Relaxed structures from a DFT study of interstitial Ru in LaAlO3 (R-3c)

They can include metastable forms and reference structures, such as a clean host or a free molecule. Learned potentials proposed many of the starting structures, and made any amorphous part.

A periodic cell (Al40La40O120Ru, charge +1, atomic moments summing to 1 μB), relaxed in r2SCAN:
201
Lattice="-2.6844 -4.6495 13.1107 8.0532 7.7492 8.7405 -13.4219 1.5498 4.3702" pbc="T T T"
O 1.424 2.418 3.236
La -5.381 0 3.301
O -2.786 -0.024 3.341
La 0.02 0.011 3.291
O -1.256 2.18 3.276
Al -2.685 1.55 4.37
Al -8.053 1.551 4.376
O -2.566 3.121 5.417
La -0.02 3.092 5.449
O 2.785 3.125 5.4
La -2.679 -1.541 5.483
O -6.798 0.663 5.489
O -1.425 0.684 5.504
O -9.476 0.918 5.467
O -4.117 0.921 5.458
O 1.254 0.921 5.464
La -5.369 3.101 5.462
Al 2.643 4.618 6.484
Al -10.734 0.005 6.568
Al -5.376 0.005 6.557
Al -0.002 0.002 6.559
O 4.092 3.812 7.527
O -6.635 -0.91 7.649
O -1.264 -0.923 7.645
O -9.316 -0.668 7.624
O -3.943 -0.66 7.618
La -2.7 1.546 7.64
La -8.054 1.55 7.649
O -3.947 3.733 7.644
O -6.625 3.988 7.622
O -1.28 3.956 7.596
O -10.857 1.53 7.693
O -5.505 1.535 7.67
O -0.135 1.517 7.681
O -9.307 3.731 7.652
O 1.392 3.739 7.652
Al -8.061 -1.541 8.742
Al -2.688 -1.534 8.74
Al -10.738 3.101 8.742
Al -5.37 3.1 8.734
Al -0.063 3.068 8.713
Ru 4.026 5.426 8.74
O -4.111 -2.15 9.828
O -13.289 0.021 9.809
La -10.735 0.011 9.837
O -7.933 0.031 9.803
La -5.38 0.02 9.826
O -2.55 0.015 9.809
La -0.01 -0.015 9.835
O -1.453 2.442 9.816
O -6.796 2.467 9.827
La -2.679 4.645 9.829
La -8.042 4.651 9.81
O -5.235 4.652 9.807
O -0.035 4.663 9.817
O 1.256 7.095 9.838
O 6.66 7.111 9.829
O -1.422 -2.423 9.857
O -9.484 2.244 9.883
O -4.12 2.214 9.86
O 1.22 2.202 9.89
O -1.431 6.9 9.868
O 3.96 7.038 9.954
La 2.3 4.401 10.153
Al -5.374 -3.026 10.902
Al -2.696 1.54 10.917
Al -8.053 1.551 10.926
Al -5.311 6.165 10.902
Al -0.059 6.236 10.949
Al 5.409 6.232 10.997
O -3.906 -3.751 11.961
O -10.874 -1.567 12.047
O -5.489 -1.556 12.046
O -0.136 -1.564 12.043
La -13.402 -1.538 12.001
La -8.055 -1.53 12.012
La -2.676 -1.535 12.018
O -9.316 0.635 12.022
O -3.944 0.643 12.019
O 1.425 0.602 12.023
O -12.003 0.874 11.993
O -6.624 0.869 11.982
O -1.264 0.875 11.995
La -10.74 3.096 12.024
La -5.358 3.087 12.013
O -2.795 3.076 12.044
O -6.626 5.305 12.013
O -1.288 5.309 12.044
O 4.089 5.29 12.034
O -3.939 5.5 11.983
O -5.335 7.737 12.034
O -0.135 7.748 12.045
La -2.69 7.754 12.022
O -8.151 3.048 12.06
O 2.532 3.025 12.127
La -0.109 3.058 12.104
O 1.355 5.529 12.07
Al -10.742 -0.001 13.113
Al -5.366 0.003 13.108
Al 0.003 -0.014 13.111
Al -8.019 4.567 13.111
Al -2.698 4.655 13.119
Al 2.683 4.655 13.182
La -10.751 -3.085 14.209
La -5.367 -3.095 14.198
O -2.55 -3.065 14.17
O -7.957 -3.047 14.161
O -9.484 -0.867 14.239
O -4.105 -0.872 14.229
O -12.164 -0.642 14.202
O -6.791 -0.633 14.2
O -1.422 -0.625 14.207
La -8.053 1.532 14.21
La -2.707 1.541 14.222
La 2.687 1.538 14.202
O -10.62 1.558 14.176
O -5.234 1.569 14.175
O 0.135 1.572 14.167
O -6.782 3.761 14.229
O -1.426 3.766 14.23
O 3.95 3.776 14.239
O -9.475 3.971 14.223
O -4.11 4.016 14.203
O 1.257 4.026 14.241
O -7.886 6.178 14.232
La -5.345 6.209 14.201
O -2.577 6.222 14.188
La -0.018 6.205 14.219
O 2.821 6.224 14.193
O -4.09 8.444 14.255
Al -13.412 -1.538 15.305
Al -8.055 -1.55 15.296
Al -2.685 -1.549 15.293
Al -10.734 3.028 15.32
Al -5.369 3.099 15.297
Al -0.002 3.101 15.312
O -6.624 -2.242 16.338
O -9.311 -2.466 16.395
O -14.655 -2.441 16.405
O -11.987 -2.212 16.361
La -10.728 -0.019 16.396
O -8.175 -0.029 16.419
La -5.374 -0.01 16.384
O -2.819 -0.02 16.412
La -0.006 -0.006 16.368
O -6.628 2.175 16.381
O -1.26 2.176 16.385
O -9.313 2.404 16.371
O -3.943 2.438 16.364
O 1.418 2.424 16.353
La -8.063 4.643 16.394
O -5.511 4.633 16.412
O -0.148 4.629 16.429
O 5.233 4.629 16.425
La -2.688 4.653 16.4
La 2.682 4.663 16.39
O -3.948 6.835 16.394
O -6.622 7.08 16.37
Al 2.684 1.547 17.41
Al -16.044 -3.066 17.508
Al -8.046 1.542 17.48
Al -2.686 1.552 17.479
Al -5.369 6.199 17.482
O -7.906 3.122 18.533
O 2.836 3.176 18.465
La -13.408 -1.545 18.581
O -10.603 -1.533 18.551
O -12.165 0.661 18.604
O -6.791 0.67 18.598
O -1.432 0.671 18.592
O -9.472 0.911 18.572
O -4.106 0.916 18.569
O 1.279 0.911 18.559
La -5.366 3.098 18.562
O -2.543 3.118 18.55
La 0.009 3.107 18.569
O -4.111 5.314 18.598
O 1.258 5.347 18.591
O -6.795 5.575 18.577
O -1.427 5.576 18.581
Al -10.732 -0.003 19.664
Al -5.373 -0.004 19.653
Al -8.052 4.65 19.651
Al -2.685 4.651 19.665
La 3.068 1.8 20.439
La -8.036 1.545 20.744
O -0.168 1.573 20.73
O -9.311 3.725 20.721
O 1.42 3.78 20.739
O -6.628 3.985 20.732
O -1.273 3.99 20.733
O -10.875 1.527 20.769
O -5.477 1.53 20.773
La -2.709 1.541 20.761
O -3.944 3.735 20.76
Al -5.357 3.096 21.843
Al -0.035 3.184 21.851
O -9.41 2.221 22.892
O -6.766 2.442 22.918
La -7.945 4.693 22.858
O -5.26 4.675 22.918

A periodic cell (Al40La40O120Ru, charge +3, atomic moments summing to 2.8 μB), relaxed in r2SCAN:
201
Lattice="-2.6844 -4.6495 13.1107 8.0532 7.7492 8.7405 -13.4219 1.5498 4.3702" pbc="T T T"
O 1.431 2.42 3.246
La -5.403 0.019 3.336
O -2.808 -0.011 3.313
La 0.034 0.015 3.3
O -1.254 2.187 3.285
Al -8.054 1.552 4.379
Al -2.691 1.553 4.37
O -4.124 0.916 5.447
O -2.573 3.118 5.427
La -0.035 3.084 5.443
O 2.809 3.111 5.429
La -2.679 -1.54 5.499
O -6.797 0.66 5.487
O -1.432 0.68 5.496
O -9.481 0.906 5.455
O 1.254 0.913 5.458
La -5.369 3.106 5.468
Al 2.623 4.604 6.453
Al -10.732 0.006 6.569
Al -5.375 0.005 6.56
Al -0.007 -0.003 6.553
O -1.263 -0.914 7.649
O -9.312 -0.674 7.618
O -3.938 -0.663 7.609
La -8.053 1.543 7.646
La -2.703 1.545 7.638
O 4.115 3.914 7.571
O -6.625 3.99 7.625
O -1.265 3.959 7.587
O -6.63 -0.907 7.657
O -10.849 1.532 7.686
O -5.494 1.539 7.665
O -0.12 1.517 7.67
O -9.298 3.734 7.665
O -3.941 3.745 7.658
O 1.425 3.742 7.68
O 2.592 6.166 7.694
Al -8.059 -1.54 8.742
Al -2.689 -1.528 8.74
Al -10.731 3.097 8.743
Al -5.367 3.098 8.734
Al -0.075 3.056 8.704
Ru 4.026 5.424 8.742
O -4.115 -2.149 9.82
O -13.306 0.019 9.803
La -10.734 0.002 9.83
O -7.941 0.021 9.812
La -5.38 0.025 9.824
O -2.561 0.014 9.812
La -0.016 -0.024 9.837
O -1.46 2.432 9.804
O -6.803 2.458 9.816
La -8.017 4.631 9.776
O -5.252 4.646 9.814
La -2.683 4.64 9.83
O -0.045 4.657 9.826
O 1.264 7.079 9.822
O 6.628 7.107 9.802
O -1.417 -2.41 9.862
O -9.488 2.23 9.881
O -4.125 2.22 9.869
O 1.207 2.197 9.904
O -1.429 6.904 9.873
O 3.938 6.934 9.911
La 2.202 4.333 10.231
Al -5.375 -3.009 10.901
Al -2.7 1.536 10.914
Al -8.057 1.551 10.922
Al -5.301 6.154 10.899
Al -0.067 6.245 10.954
Al 5.429 6.244 11.029
O -3.891 -3.747 11.949
O -10.85 -1.573 12.047
O -0.124 -1.563 12.041
La -13.388 -1.529 11.991
La -8.058 -1.514 12.006
La -2.668 -1.525 12.016
O -9.315 0.644 12.03
O 1.43 0.599 12.033
O -3.948 0.653 12.029
O -11.998 0.867 11.986
O -6.631 0.877 11.984
O -1.267 0.862 11.991
La -10.76 3.055 12.016
O -8.172 3.072 12.038
La -5.345 3.079 12.007
O -2.781 3.075 12.045
O -6.633 5.32 12.031
O 4.095 5.279 12.014
O -3.94 5.496 11.98
O -5.323 7.743 12.028
La -2.686 7.762 12.024
O -0.117 7.753 12.039
O -5.485 -1.556 12.05
La -0.151 3.035 12.134
O 2.529 3.021 12.131
O -1.287 5.32 12.059
O 1.356 5.524 12.067
Al -10.736 -0.008 13.115
Al -5.371 0.009 13.108
Al 0.005 -0.021 13.113
Al -7.999 4.532 13.11
Al -2.7 4.656 13.121
Al 2.686 4.655 13.197
La -10.761 -3.079 14.216
O -7.935 -3.072 14.185
La -5.347 -3.055 14.207
O -2.565 -3.066 14.183
O -9.475 -0.877 14.239
O -4.108 -0.867 14.238
O -12.158 -0.652 14.195
O -6.792 -0.643 14.193
O -1.422 -0.635 14.204
La -8.049 1.514 14.217
La -2.718 1.531 14.233
La 2.68 1.532 14.202
O -10.622 1.556 14.173
O -5.256 1.574 14.176
O 0.118 1.568 14.173
O -1.433 3.767 14.241
O 3.949 3.78 14.242
O -9.492 4.005 14.205
O -4.119 4.005 14.19
O 1.251 4.024 14.239
O -7.961 6.232 14.159
La -5.306 6.204 14.208
O -2.605 6.218 14.194
La -0.027 6.202 14.224
O 2.816 6.223 14.19
O -6.797 3.787 14.255
O -4.105 8.441 14.266
Al -8.05 -1.551 15.301
Al -13.407 -1.535 15.31
Al -2.678 -1.546 15.3
Al -10.732 3.01 15.322
Al -5.37 3.1 15.3
Al -0.002 3.101 15.316
O -6.619 -2.23 16.343
O -6.615 7.059 16.337
O -9.303 -2.458 16.408
O -14.646 -2.43 16.42
O -11.981 -2.219 16.354
La -10.726 -0.025 16.401
O -8.166 -0.02 16.412
La -5.373 0 16.392
O -2.801 -0.019 16.42
La -0.006 -0.009 16.355
O -6.625 2.186 16.393
O -1.253 2.18 16.402
O -9.305 2.411 16.359
O -3.938 2.428 16.354
O 1.42 2.421 16.352
La -8.052 4.622 16.427
O -5.491 4.633 16.413
O -0.136 4.625 16.437
O 5.251 4.632 16.42
La -2.693 4.651 16.403
La 2.687 4.667 16.392
O -3.943 6.841 16.404
Al 2.682 1.545 17.397
Al -16.032 -3.055 17.519
Al -8.048 1.54 17.481
Al -2.686 1.552 17.482
Al -5.367 6.198 17.481
O -7.917 3.125 18.527
La -0.002 3.128 18.537
O 2.84 3.178 18.463
La -13.403 -1.545 18.587
O -10.612 -1.539 18.559
O -12.168 0.663 18.615
O -6.794 0.675 18.605
O -1.438 0.69 18.626
O -9.476 0.907 18.567
O -4.11 0.908 18.559
O 1.274 0.921 18.579
La -5.361 3.1 18.561
O -2.561 3.117 18.55
O -4.115 5.323 18.61
O 1.251 5.339 18.604
O -6.8 5.57 18.562
O -1.429 5.565 18.571
Al -8.052 4.649 19.647
Al -10.732 -0.005 19.663
Al -5.374 -0.005 19.654
Al -2.684 4.65 19.663
La 3.167 1.866 20.363
La -8.027 1.548 20.739
O -9.305 3.726 20.724
O -6.62 3.984 20.722
O -1.256 3.962 20.708
O -10.869 1.526 20.774
O -5.448 1.533 20.77
La -2.747 1.547 20.755
O -3.934 3.745 20.774
O 1.439 3.744 20.758
Al -5.354 3.095 21.843
Al -0.054 3.218 21.854
La -7.903 4.715 22.829
O -9.409 2.226 22.896
O -6.767 2.43 22.905
O -5.273 4.675 22.919

A periodic cell (Al40La40O120Ru, charge +6, atomic moments summing to 1.9 μB), relaxed in r2SCAN with forces of up to 0.10 eV/Å left:
201
Lattice="-2.6844 -4.6495 13.1107 8.0532 7.7492 8.7405 -13.4219 1.5498 4.3702" pbc="T T T"
O -2.858 -0.008 3.215
O 1.456 2.401 3.213
La 0.043 -0.001 3.284
O -1.238 2.198 3.313
La -5.41 0.052 3.379
Al -8.056 1.557 4.38
Al -2.69 1.551 4.361
O 1.26 0.847 5.393
O -9.479 0.852 5.418
O -4.115 0.878 5.413
La -0.047 3.058 5.392
La -2.659 -1.54 5.492
O -6.789 0.656 5.49
O -1.43 0.687 5.499
O -7.974 3.093 5.467
La -5.347 3.119 5.463
O -2.582 3.104 5.464
O 2.711 3.097 5.468
Al 2.694 4.691 6.295
Al 0.024 0.008 6.545
Al -2.656 4.65 6.549
Al -10.729 0.012 6.574
Al -5.36 0.001 6.574
O 4.502 4.079 7.226
O -9.312 -0.689 7.62
O -3.913 -0.665 7.609
La -8.04 1.529 7.638
La -2.712 1.517 7.619
O -5.419 1.555 7.637
O 0.087 1.636 7.629
O -6.562 3.982 7.556
O -1.082 3.979 7.556
O -6.618 -0.867 7.702
O -1.229 -0.794 7.714
O -10.775 1.553 7.654
O -9.26 3.785 7.71
O -3.844 3.752 7.716
O 2.027 4.031 7.932
Al -2.672 -1.531 8.744
Al -10.719 3.094 8.735
Al -5.326 3.091 8.718
Ru 3.746 4.881 8.716
Al -8.053 -1.535 8.755
Al -0.141 3.013 8.828
O -1.518 2.349 9.741
La -7.934 4.598 9.661
O 3.878 6.553 9.736
O -4.106 -2.233 9.763
La -0.031 -0.056 9.845
O -13.389 0.005 9.82
La -10.724 -0.009 9.829
O -7.982 0.01 9.828
La -5.371 0.003 9.822
O -6.798 2.428 9.761
O -5.284 4.661 9.787
La -2.717 4.664 9.84
O 1.257 6.939 9.768
O 6.587 7.136 9.772
O -1.399 -2.39 9.87
O -2.632 -0.028 9.865
O -4.143 2.217 9.908
O -9.483 2.252 9.903
O -0.133 4.61 9.9
O -1.465 6.916 9.905
O 1.179 2.247 9.986
La 2.067 4.455 10.474
Al -5.343 -3.037 10.918
Al -8.041 1.547 10.916
Al -2.702 1.514 10.919
Al -5.312 6.187 10.9
Al 5.395 6.213 10.948
Al 2.572 1.441 11.032
Al -0.133 6.29 10.984
O -3.878 -3.776 11.922
O -3.883 5.525 11.928
O -0.097 -1.567 12.036
La -13.384 -1.532 12
La -8.048 -1.529 11.997
O -5.384 -1.531 12.013
La -2.665 -1.535 12.018
O -11.971 0.846 11.955
O -6.609 0.854 11.955
O -1.242 0.853 11.967
La -10.724 3.042 11.975
La -5.287 3.024 11.986
O -2.717 3.092 12.024
O 4.077 5.264 12.032
O -5.362 7.751 12.031
La -2.696 7.786 12.03
O -0.077 7.815 11.986
O -10.78 -1.575 12.056
O 1.441 0.572 12.097
O -9.289 0.675 12.062
O -3.924 0.704 12.099
O -8.106 3.077 12.056
O -6.441 5.248 12.091
O -1.276 5.373 12.134
La -0.208 3.019 12.218
O 2.558 3.003 12.161
O 1.309 5.61 12.201
Al -7.808 4.55 13.043
Al -10.711 0.004 13.107
Al -5.359 0.002 13.109
Al -0.002 -0.043 13.116
Al -2.709 4.666 13.127
Al 2.701 4.659 13.291
O -9.517 4.527 13.853
O -7.909 6.33 13.957
O -6.799 -0.733 14.125
O -10.606 1.676 14.134
O -4.163 3.97 14.116
La -10.748 -3.075 14.208
O -2.603 -3.069 14.184
La -5.319 -3.005 14.221
O -1.439 -0.661 14.169
O -12.13 -0.629 14.189
La -8.008 1.462 14.215
O -5.342 1.555 14.207
O 0.07 1.551 14.198
O 1.233 3.993 14.219
La -5.264 6.22 14.212
O -2.669 6.199 14.236
O -7.946 -3.215 14.292
O -9.458 -0.874 14.254
O -4.114 -0.834 14.282
La -2.73 1.519 14.258
La 2.698 1.536 14.25
O -1.463 3.77 14.291
O 3.941 3.783 14.302
La -0.037 6.204 14.264
O 2.823 6.207 14.253
O -4.117 8.464 14.275
O -6.875 3.792 14.358
Al -8.03 -1.566 15.309
Al -13.403 -1.535 15.307
Al -2.67 -1.548 15.296
Al -5.368 3.104 15.309
Al 0.008 3.101 15.336
O -9.254 2.508 16.212
O -11.975 -2.214 16.345
La 0.002 -0.021 16.289
O -3.895 2.418 16.309
O 1.488 2.437 16.3
O -6.641 7.027 16.277
O -14.646 -2.419 16.431
O -6.599 -2.199 16.36
La -10.714 -0.065 16.404
O -8.099 0.026 16.359
La -5.367 0.019 16.414
O -2.731 -0.018 16.425
O -0.082 4.639 16.436
O -5.401 4.651 16.4
La -2.695 4.657 16.421
La 2.711 4.672 16.426
O 5.355 4.674 16.382
O -3.946 6.91 16.45
O -9.286 -2.395 16.457
O -6.578 2.229 16.478
O -1.2 2.195 16.481
La -8.024 4.646 16.462
Al 2.71 1.559 17.426
Al -16.055 -3.054 17.496
Al -8.038 1.557 17.466
Al -2.679 1.553 17.496
Al -5.362 6.201 17.483
O 1.192 0.912 18.349
O -9.51 0.888 18.446
O -4.145 0.894 18.504
O -8 3.111 18.549
O 2.75 3.13 18.55
La 0.009 3.174 18.51
O -6.81 5.521 18.501
La -13.402 -1.558 18.578
La -5.351 3.11 18.571
O -2.616 3.115 18.568
O -4.11 5.353 18.642
O 1.259 5.353 18.644
O -1.418 5.518 18.561
O -12.191 0.662 18.651
O -6.824 0.672 18.654
O -1.51 0.685 18.733
Al -10.712 -0.002 19.629
Al -8.031 4.657 19.668
Al -2.674 4.65 19.677
La 3.013 1.81 20.55
O -10.743 1.549 20.726
La -8.003 1.574 20.734
O 0.243 1.584 20.658
O -1.212 3.894 20.706
O -6.583 3.97 20.681
O -5.381 1.532 20.774
La -2.737 1.586 20.767
O -9.253 3.793 20.827
O -3.905 3.772 20.82
O 1.495 3.827 20.883
Al -5.358 3.114 21.847
Al 0.001 3.129 21.855
O -6.803 2.445 22.869
La -7.952 4.709 22.876
O -5.284 4.687 22.922
O -9.477 2.237 22.993

A periodic cell (Al40La40O120Ru, charge +5, atomic moments summing to 0.9 μB), relaxed in r2SCAN:
201
Lattice="-2.6844 -4.6495 13.1107 8.0532 7.7492 8.7405 -13.4219 1.5498 4.3702" pbc="T T T"
O -2.751 0.099 3.205
La 0.039 0.006 3.275
O -1.312 2.335 3.291
O 1.374 2.456 3.348
La -5.324 0.258 3.416
Al -8.081 1.559 4.395
Al -2.649 1.564 4.382
O -6.715 0.643 5.376
O -1.347 0.607 5.355
O 1.319 0.803 5.447
La -0.032 3.069 5.386
La -2.65 -1.537 5.489
O -9.388 0.829 5.517
O -4.033 0.791 5.466
O 2.91 3.044 5.519
O -7.891 3.058 5.521
La -5.362 3.159 5.501
O -2.533 3.032 5.573
Al -0.036 -0.042 6.53
Al 2.694 4.656 6.526
Al -5.38 0.002 6.594
O -5.473 1.621 7.548
O -0.284 1.565 7.503
O -1.343 -0.871 7.616
La -8.043 1.534 7.631
La -2.777 1.509 7.636
O -10.884 1.577 7.576
O 1.405 3.559 7.561
O -9.365 3.8 7.613
La 5.443 6.298 7.634
O -6.72 -0.76 7.654
O -9.384 -0.681 7.705
O -3.992 3.856 7.67
O -6.677 4.018 7.711
O -1.286 4.094 7.747
O -4.025 -0.631 7.758
O 3.767 3.919 8.002
Al -0.198 2.976 8.633
Al -2.705 -1.581 8.729
Al -10.717 3.09 8.683
Al -5.37 3.087 8.738
Ru 2.377 3.229 9.218
O 1.217 1.793 9.577
O -1.346 -2.496 9.721
O -9.412 2.131 9.72
O -1.288 6.71 9.719
O 4.201 7.109 9.719
La -0.08 -0.194 9.809
La -10.729 -0.111 9.752
La -5.365 -0.013 9.841
O -4.054 2.178 9.763
O -6.723 2.314 9.79
O -1.397 2.416 9.849
O 0.632 4.257 9.751
La -7.99 4.635 9.754
La -2.782 4.658 9.84
O -4.01 6.96 9.834
O -4.021 -2.309 9.854
O -13.266 -0.072 9.885
O -7.937 -0.082 9.915
O -2.537 -0.065 9.895
O -5.286 4.575 9.938
O 6.792 6.954 9.854
O 1.295 7.158 9.906
La 2.808 5.46 10.237
Al -5.364 -3.088 10.919
Al -8.004 1.526 10.885
Al -2.691 1.538 10.925
Al -5.386 6.208 10.918
Al -0.039 6.348 11.035
Al 5.513 6.272 10.971
O 2.517 3.155 11.293
La -10.673 2.75 11.716
O -10.854 -1.503 11.904
O -0.121 -1.498 11.917
O -8.145 3.199 11.85
O -1.262 5.285 11.913
O -5.471 7.811 11.926
La -2.695 -1.562 12.027
La -8.044 -1.527 11.987
O -5.491 -1.503 11.956
O -9.364 0.739 12.018
O -4.004 0.726 12.003
La -5.353 3.074 12.015
O -2.832 3.132 11.961
La -0.039 3.053 12.034
O -6.815 5.497 12.004
La -2.747 7.765 12.032
O -0.226 7.839 11.993
O -4.053 -3.779 12.122
O 1.38 0.783 12.07
O -12.091 0.859 12.095
O -6.689 0.907 12.081
O -1.311 0.91 12.078
O -4.037 5.539 12.09
O 4.084 5.511 12.149
O 1.376 5.664 12.15
Al -10.736 -0.065 13.117
Al -5.348 0.004 13.105
Al -0.003 -0.012 13.111
Al -8.018 4.64 13.098
Al -2.685 4.629 13.096
Al 2.69 4.781 13.248
O -9.496 3.662 13.996
O 3.965 3.667 14.001
O -9.394 -0.947 14.088
O -4.02 -0.875 14.132
O -6.783 3.749 14.131
O -1.36 3.728 14.125
O 1.352 3.815 14.067
O -4.005 8.393 14.101
La -10.753 -3.061 14.189
La -5.34 -3.048 14.217
O -12.102 -0.825 14.181
O -1.351 -0.756 14.194
O -6.706 -0.704 14.226
La -7.996 1.473 14.194
O -5.241 1.527 14.244
La -2.688 1.535 14.202
O -4.06 3.935 14.21
La -5.342 6.2 14.205
O -2.516 6.155 14.205
O -7.89 -3.088 14.252
O -2.564 -3.148 14.277
O 0.11 1.476 14.292
La 2.681 1.497 14.29
O -8.031 6.151 14.331
La -0.022 6.22 14.253
O -10.582 1.336 14.372
O 2.803 6.14 14.393
Al -13.427 -1.592 15.297
Al -8.049 -1.517 15.278
Al -2.671 -1.54 15.285
Al -5.367 3.099 15.291
Al 0.003 3.075 15.283
Al -2.673 7.745 15.277
Al -10.7 2.842 15.36
O -8.219 0.07 16.301
O -2.771 0.052 16.325
O -5.513 4.69 16.312
O -0.062 4.693 16.264
O 5.177 4.684 16.279
O -3.995 6.898 16.342
O -9.392 -2.359 16.369
O -14.768 -2.345 16.372
La -10.748 -0.09 16.436
La -5.35 0.024 16.39
La -0.014 -0.011 16.363
O -6.684 2.277 16.373
O -1.309 2.294 16.415
La -2.676 4.613 16.359
La 2.681 4.631 16.444
La -7.996 4.671 16.415
O -12.085 -2.18 16.496
O -6.707 -2.178 16.491
O 1.354 2.429 16.479
O -9.346 2.547 16.489
O -4 2.451 16.45
O -6.665 7.105 16.473
Al -16.089 -3.093 17.484
Al -2.678 1.545 17.482
Al 2.699 1.539 17.498
Al -8.044 1.559 17.479
Al -5.357 6.184 17.47
Al 0.017 6.191 17.467
O -12.097 0.629 18.497
O -6.724 0.619 18.485
O -4.036 5.269 18.48
O 1.357 5.298 18.46
O -1.341 5.409 18.534
La -13.431 -1.554 18.571
O -1.353 0.607 18.555
O -9.416 0.83 18.579
O -4.038 0.799 18.563
La -5.36 3.083 18.559
La 0.002 3.115 18.551
O 2.836 3.051 18.631
O -6.744 5.459 18.566
O 1.397 0.788 18.716
O -7.886 3.039 18.654
O -2.551 3.027 18.657
Al -2.68 4.64 19.649
Al -10.738 -0.012 19.661
Al -5.356 0.009 19.668
Al -8.059 4.634 19.651
O -10.898 1.58 20.716
La -8.029 1.568 20.745
O -5.502 1.619 20.659
La -2.691 1.606 20.727
O -9.399 3.829 20.712
O 1.316 3.873 20.659
La -5.358 6.16 20.723
O -0.158 1.58 20.785
O -4.001 3.831 20.766
O -1.337 4.029 20.821
O -6.702 4.022 20.854
Al -5.362 3.077 21.846
Al 0.013 3.258 21.782
O -9.365 2.21 22.829
La -8.039 4.636 22.922
O -5.222 4.528 23.052

A periodic cell (Al16La16O48Ru, charge +2, atomic moments summing to 1.9 μB), relaxed in r2SCAN with forces of up to 0.21 eV/Å left:
81
Lattice="-5.3688 3.0997 8.7405 -5.3688 -3.0997 -8.7405 0 -6.1993 8.7405" pbc="T T T"
La -5.372 -3.088 -5.479
O -5.418 -4.592 -3.364
O -4.115 -2.244 -3.344
O -6.805 -2.324 -3.144
Al -5.377 -3.111 -2.196
O -3.96 -3.911 -1.243
La -2.776 -1.492 -1.192
La -5.364 -6.193 -1.094
O -6.608 -3.943 -1.051
La -8.054 -1.524 -1.11
O -5.305 -1.582 -1.036
Al -7.986 -4.648 -0.076
Al -5.365 -9.222 -0.024
Al -2.742 -4.674 -0.025
O -5.44 -7.698 1.034
O -4.118 -5.357 1.02
O -8.02 -3.001 0.962
O -2.825 -3.024 0.993
O -6.796 -0.677 1.029
O -1.487 -0.667 0.975
La -5.377 -3.094 1.091
O -6.782 -5.393 1.228
O -9.502 -0.75 1.204
O -4.141 -0.717 1.238
Al -5.309 -6.222 2.156
Ru -9.392 -3.863 2.183
Al -7.995 -1.467 2.163
Al -2.742 -1.505 2.207
O -3.911 -7.012 3.125
O -1.268 -2.332 3.136
O -6.614 -2.36 3.159
La -2.675 -4.633 3.27
O -3.933 -2.371 3.344
O -8.002 -0.054 3.345
La -5.369 0.01 3.281
O -2.613 -0.028 3.327
O -6.567 -7.057 3.386
O -5.226 -4.703 3.373
O -9.305 -2.358 3.36
La -7.599 -4.905 3.614
Al -5.309 -3.053 4.39
Al -0.063 -3.078 4.439
Al -2.686 1.495 4.387
O -2.746 -6.143 5.397
O -1.444 -3.78 5.411
O -5.417 -1.483 5.378
O -4.117 0.825 5.367
O -8.096 -6.218 5.51
O -6.73 -3.792 5.495
La -8.037 -1.537 5.48
La -2.689 -1.532 5.457
La -5.274 -6.236 5.555
O -9.467 -3.851 5.579
O -4.092 -3.816 5.608
O -6.806 0.814 5.555
Al -5.362 0.01 6.481
Al -8.058 -4.638 6.624
Al -2.672 -4.615 6.558
O -6.612 -5.437 7.548
O -1.244 -5.403 7.506
O -3.953 -0.776 7.525
La -5.382 -3.088 7.625
O -6.691 -0.835 7.609
O -5.322 1.592 7.594
O -9.301 -5.452 7.739
O -3.933 -5.483 7.708
O -8.005 -3.143 7.725
O -2.631 -3.135 7.728
Al -5.373 -6.178 8.76
La -5.822 0.279 9.489
O -4.113 -2.268 9.746
La -8.05 -4.633 9.824
O -5.416 -4.573 9.76
La -2.68 -4.636 9.842
O -6.804 -2.267 9.943
Al -5.424 -3.16 10.941
O -3.919 -3.874 11.902
O -6.623 -3.949 12.074
O -5.399 -1.625 12.141
Al -8.046 -4.647 13.083
La -5.364 -3.101 14.213

A periodic cell (Al16La16O48Ru, charge +4), relaxed in r2SCAN with forces of up to 0.31 eV/Å left:
81
Lattice="-5.3688 3.0997 8.7405 -5.3688 -3.0997 -8.7405 0 -6.1993 8.7405" pbc="T T T"
La -5.376 -3.074 -5.456
Al -5.365 -6.195 -4.352
Al -8.036 -1.584 -4.34
O -6.857 -2.558 -3.288
O -4.162 -2.235 -3.346
O -5.281 -4.713 -3.179
Al -5.433 -3.091 -2.221
O -5.62 -1.224 -1.294
La -5.382 -6.142 -1.087
La -8.492 -2.258 -1.09
La -2.67 -1.517 -1.088
O -6.686 -3.913 -1.001
O -4.062 -3.566 -1.03
Al -2.723 -4.567 -0.025
Al -10.733 -0.03 0.045
Al -7.988 -4.802 0.109
O -6.923 -0.481 0.832
O -4.08 -5.362 1.034
O -1.478 -0.709 1.003
O -6.722 -5.555 1.148
O -8.013 -3.171 1.136
La -5.368 -3.145 1.127
O -9.558 -1 1.105
O -4.206 -0.97 1.067
O -5.255 -7.8 1.172
O -2.623 -3.126 1.189
Al -5.351 -6.179 2.204
Al -8.13 -1.534 2.166
Al -2.719 -1.522 2.177
O -6.608 -2.101 3.108
O -5.415 -4.567 3.23
O -8.154 0.088 3.164
O -2.804 0.084 3.175
O -3.943 -6.788 3.284
La -8.063 -4.601 3.265
La -2.671 -4.584 3.284
O -1.269 -2.152 3.284
La -5.358 0.032 3.304
O -6.622 -6.993 3.399
O -9.305 -2.367 3.386
O -3.946 -2.332 3.356
Al -5.402 -3.022 4.334
Al -2.712 -7.706 4.361
La -5.216 -6.081 5.328
O -6.855 -3.706 5.287
O -1.431 -3.815 5.378
La -2.681 -1.655 5.372
La -8.118 -1.444 5.403
O -6.855 0.715 5.413
O -4.145 0.788 5.428
O -2.635 -6.197 5.533
O -9.512 -4.103 5.494
O -4.114 -3.915 5.518
O -5.408 -1.532 5.457
O -7.723 -6.22 5.752
Al -8.033 -4.343 6.478
Al -5.572 -0.001 6.454
Al -2.627 -4.621 6.591
O -8.212 -2.889 7.51
O -1.084 -5.272 7.595
O -2.66 -3.075 7.635
O -5.457 1.574 7.561
Ru -7.348 -6.512 7.665
O -6.395 -4.879 7.672
La -5.298 -2.927 7.652
O -4.144 -0.925 7.652
O -6.744 -0.721 7.668
O -3.781 -5.438 7.801
O -9.01 -5.46 7.854
Al -5.136 -5.986 8.829
O -6.734 -2.401 9.787
La -2.589 -4.627 9.901
O -4.023 -2.321 9.853
La -5.499 -0.028 9.935
O -5.164 -4.668 10.037
La -8.063 -4.436 9.977
Al -5.317 -3.067 10.973
O -5.457 -1.461 11.949
O -6.652 -3.855 12.073
O -3.917 -3.642 12.208
La -5.444 -3.105 14.176
